Calculated properties

Calculations on KNaCoO2 (space group Cccm) with PBE+U yield a lattice constant a of 9.339 Å, a lattice constant b of 9.802 Å and a lattice constant c of 6.718 Å.
Calculations on SrCaVO4 (space group I4mm) with GGA-PBE (remark: doubtful: it includes the strain energy of another functional's geometry) yield a formation energy of -2.7 eV per atom.
With rev-vdW-DF2, we obtain for Mo2SSeTe2 (space group P3m1) (-2% biaxial strain in the (0001) plane) a volume of 22 Å³ per atom.
Calculations on Ta2NbCo9 (space group P-3m1) (at p = 7.5 GPa) with r²SCAN yield a change in volume of -2.638 %.
With MACE-MPA-0 (machine-learned potential), we obtain for Sc2In2GaN5 (space group R3m) (+1% biaxial strain in the (0001) plane, other dimensions held) an energy relative to the unstrained cell of 3.177 meV/atom and a mean in-plane stress, positive in tension of 4.212 GPa.
With GGA-PBEsol, we obtain for CdSn3Te4 (space group P-43m) a volume of 42 Å³ per atom.
With GGA-PBEsol, we obtain for TiAlO3 (space group R3c) a density of 4.306 g/cm³, a mean distance to the nearest neighbour of 1.899 Å, a lattice constant a of 4.962 Å, a lattice constant c of 13.33 Å and a mean distance from the Ti site to its 6 nearest neighbours of 2.042 Å.
With GGA-PBEsol, we obtain for FePt (space group R-3m) a formation energy of -0.1 eV per atom. In experiments on FePt (P4/mmm), the formation enthalpy is -46 kJ/mol (high-temperature direct synthesis calorimetry).
With revPBE, we obtain for AgInSn (space group Cm) ((010) plane strained biaxially by +2%) (remark: doubtful) a mean Fermi velocity of 9.816 10⁵ m/s.
Calculations on monoclinic Nb6C5 (space group C2/m) ((001) plane strained biaxially by +1.2%) with GGA-PBEsol yield a volume of 12 Å³ per atom. In the lab, unstrained Nb6C5 (C2/m) shows a volume of 12.00 Å³/atom (diffraction).
With GGA-PBE, we obtain for Na2CaNI (space group P4/mmm) ([100] axis strained uniaxially by -1.5%) a volume of 23 Å³ per atom.
With r²SCAN, we obtain for HfZrCrN3 (space group I4mm) a density of states within about 0.2 eV of the Fermi level of 0.262 states/eV per atom and a spin polarisation near the Fermi level of 5.60 %.
With vdW-DF-C09, we obtain for Ti5AlSiC3 (space group R3m) a volume of 13 Å³ per atom.
Calculations on K2OsI5Br (space group I4mm) with SevenNet-l3i5 (machine-learned potential) yield a volume of 39 Å³ per atom.
Calculations on Ge4Si (space group C2/m) (+0.8% biaxial strain in the (100) plane) with GGA-PBE yield a lattice constant a of 13.37 Å, a lattice constant b of 4.069 Å, a lattice constant c of 9.955 Å, a density of 4.508 g/cm³, a mean distance to the nearest neighbour of 2.453 Å and a shortest distance from Si to its first shell of neighbours of 2.380 Å.
Calculations on Hg3SeTe2 (space group P-3m1) with revPBE+SOC (remark: doubtful) yield a density of states within about 0.2 eV of the Fermi level of 0.499 states/eV per atom.
With GGA-PBEsol, we obtain for FePtPdNi (space group Pmmm) ((010) plane strained biaxially by +0.75%) a volume of 13 Å³ per atom.
With r²SCAN+rVV10, we obtain for MgCdPb2O4 (space group P4mm) a density of 8.011 g/cm³, a mean distance to the nearest neighbour of 2.178 Å, a lattice constant a of 3.998 Å, a lattice constant c of 7.976 Å and a mean distance from the Pb site to its 4 nearest neighbours of 2.333 Å.
Calculations on TiMoTe4 (space group P21/m) (-3% biaxial strain in the (001) plane) with DFT-LDA yield a volume of 24 Å³ per atom.
Calculations on Rb2PdCl4 (space group P4/mmm) with GGA-PBE yield a volume of 34 Å³ per atom.
Calculations on PtCoCuAl (space group P4mm) (cell parameters taken from TiCoCuAl) with GGA-PBE yield a magnetic moment of 0.3 μB per atom.
Calculations on Ge2SiN4 (space group I-42d) with optB86b-vdW yield an electron effective mass of 0.29 electron masses.
Calculations on tetragonal perovskite barium metatitanate ((100) plane strained biaxially by +3%) with DFT-LDA yield a volume of 13 Å³ per atom. Experiment gives unstrained BaTiO3 (P4mm) a volume of 12.81 Å³/atom (298 K, diffraction).
With GGA-PBE, we obtain for ferroelectric lithium metatantalate (space group R3c) (initial space group R3c) a formation energy of -2.7 eV per atom. Experiment gives LiTaO3 (R3c) a formation enthalpy of -1416 kJ/mol (rhombohedral, powder, 298 K, oxide melt solution calorimetry with thermochemical cycle).
Calculations on Li2TaNbO6 (space group R3) with GGA-PBE yield a calculated smallest direct gap of 3.571 eV.
Calculations on a sheet of SnSiSSe3 (+2.4% biaxial strain in its plane) with r²SCAN yield a mean distance to the nearest neighbour of 2.508 Å, a height between the outermost atoms of 3.018 Å, a shortest distance from Sn to its first shell of neighbours of 2.619 Å and a longest distance from Sn to its first shell of neighbours of 2.716 Å.
Calculations on Mg2Cd2Se3Te (space group P3m1) (ε_biax = +3.6% in the (0001) plane, all other strains zero) with SevenNet-0+D3(BJ) (machine-learned potential) (remark: without LO-TO splitting) yield a highest zone-center phonon of 272 cm⁻¹.
With HSEsol, we obtain for HfO2 (space group Pbca) a calculated smallest direct gap of 5.825 eV. When HfO2 (phase not stated) is measured, the smallest direct gap is 5.9 eV.
With GGA-PBEsol, we obtain for LiTaTeO6 (space group Imma) (remark: without LO-TO splitting) a highest zone-center phonon of 912 cm⁻¹.
Calculations on HgGeNP (space group P-6m2) with rev-vdW-DF2 yield a volume of 19 Å³ per atom.
With r²SCAN, we obtain for Sn2SiGeS4Se4 (space group C2) a density of 3.872 g/cm³, a mean distance to the nearest neighbour of 2.266 Å, a lattice constant a of 8.406 Å, a lattice constant b of 9.577 Å, a lattice constant c of 8.340 Å and a β of the conventional cell of 91.91 °.
Calculations on GeSi3O8 (space group Immm) (-4.5% uniaxial strain along [010]) with GGA-PBEsol yield a volume of 8 Å³ per atom.